Task: estimate the MACE-MPA-0 (machine-learned potential) result for InAlAsBi (space group P3m1).
Answer: formation enthalpy -0.05 eV per atom

Q: What does MACE-MPA-0 (machine-learned potential) give for GeS (space group P6_3mc) (remark: doubtful: it includes the strain energy of another functional's geometry)?
A: The E − E(Cmcm) is 126.9 meV per atom.

In the lab, PbSe (Fm-3m) shows a bulk modulus of 54.1 GPa.
Q: What does DFT-PBEsol give for rock-salt PbSe (space group Fm-3m)?
A: The B_0 is 54 GPa.

Q: What does DFT (LDA) give for a two-dimensional (2D) nanosheet of ordered Sn0.5Si0.5SSe (in-plane strain: +6%, biaxial)?
A: The computed band gap E_g is 0.33 eV.

Q: What does DFT-PBE give for TaWSi4 (space group C2/m) (ε_[100] = -3%, uniaxial)?
A: The maximum first-shell bond length around silicon is 2.729 Å and the ⟨ε_⊥⟩ is 0.612 %.

Q: What does DFT-PBEsol give for Li3Sb (space group Fm-3m) (remark: without LO-TO splitting)?
A: The highest phonon wavenumber at q = 0 (without LO–TO splitting) is 344 cm-1.

Q: What does DFT-PBEsol give for RuMoN2 (space group R-3m) (remark: doubtful: it includes the strain energy of another functional's geometry)?
A: The formation enthalpy is 0.19 eV per atom.

Task: estimate the DFT-r2SCAN result for SnSiGe (space group Cm) (under biaxial strain of +0.8% in the (100) plane).
Answer: V/N 25.8 A^3/atom

Q: What does DFT-PBEsol give for LiAgCSe3 (space group Cc) (at a pressure of 6 GPa)?
A: The lattice parameter along the a axis is 10.50 Å, the lattice parameter b is 6.134 Å, the c-axis length is 7.339 Å, the ρ_calc is 5.594 g cm⁻³, the ⟨d_NN⟩ is 2.068 Å and the smallest first-neighbour distance of lithium is 2.503 Å.

Q: What does PET-OMat-S (machine-learned potential) give for ordered NaBiS1.5Te0.5 (space group Cm)?
A: The V/N is 26.8 A^3/atom.

Q: What does PW91 give for ordered Cd0.5Hg0.5S0.5Te0.5 (space group P3m1)?
A: The V/N is 31.4 A^3/atom.

Q: What does optB86b-vdW give for ordered W0.25Mo0.75Se2 (space group Pmm2)?
A: The computed E_g (direct) is 1.043 eV.

Q: What does rigid-ion Morse (force field) give for ordered Sn0.25Ge0.25Si0.5O2 (space group Immm) (ε_[100] = +2%, uniaxial)?
A: The energy relative to the unstrained structure is 3.925 meV per atom and the axial stress under uniaxial loading (tensile positive) is 6.478 GPa.

Task: estimate the DFT-PBEsol result for Cu4CdCaSn2S8 (space group P-42m).
Answer: formation enthalpy -0.59 eV per atom

In experiments on NbN (phase not stated), the formation enthalpy is -59 kcal/mol (298 K).
Task: estimate the DFT-PBE result for anti-NiAs-type NbN.
Answer: formation enthalpy -1.14 eV per atom

Measurements on YBO3 (Cmcm) find a volume of 10.89 Å³/atom (diffraction).
Task: estimate the MACE-MPA-0 (machine-learned potential) result for YBO3 (space group Pm-3m).
Answer: V/N 8.6 A^3/atom

Task: estimate the DFT-PBE result for YScAlN3 (space group I4mm).
Answer: CBM effective mass 0.22 m0

Task: estimate the PBEsol+SOC result for PtNiS2 (space group Pmmm).
Answer: computed band gap E_g 0.00 eV

Task: estimate the rSCAN result for ordered Ta0.5Nb0.5N (space group P3m1) (+2% axial strain along [11-20] at fixed cross-section).
Answer: computed band gap E_g 0.00 eV

Task: estimate the PET-OMat-S (machine-learned potential) result for InGa2Sb3 (space group I-4m2).
Answer: V/N 32.1 A^3/atom

Q: What does DFT-r2SCAN give for La3Si2 (space group P4/mbm) (under biaxial strain of -0.8% in the (001) plane)?
A: The strain perpendicular to the (001) plane is 0.568 %.

Task: estimate the DFT-PBEsol result for YSc2InN4 (space group P2/m) (under biaxial strain of +2.4% in the (001) plane).
Answer: V/N 12.8 A^3/atom

Task: estimate the DFT-r2SCAN result for Si-II (ε_[110] = +1.2%, uniaxial).
Answer: lowest zone-center optical phonon frequency (negative if imaginary) 125.5 cm-1

Task: estimate the DFT (LDA) result for ZrTi2NbN4 (space group P2/m).
Answer: electronic DOS in a window of about ±0.2 eV centered on the Fermi energy 0.414 states/eV per atom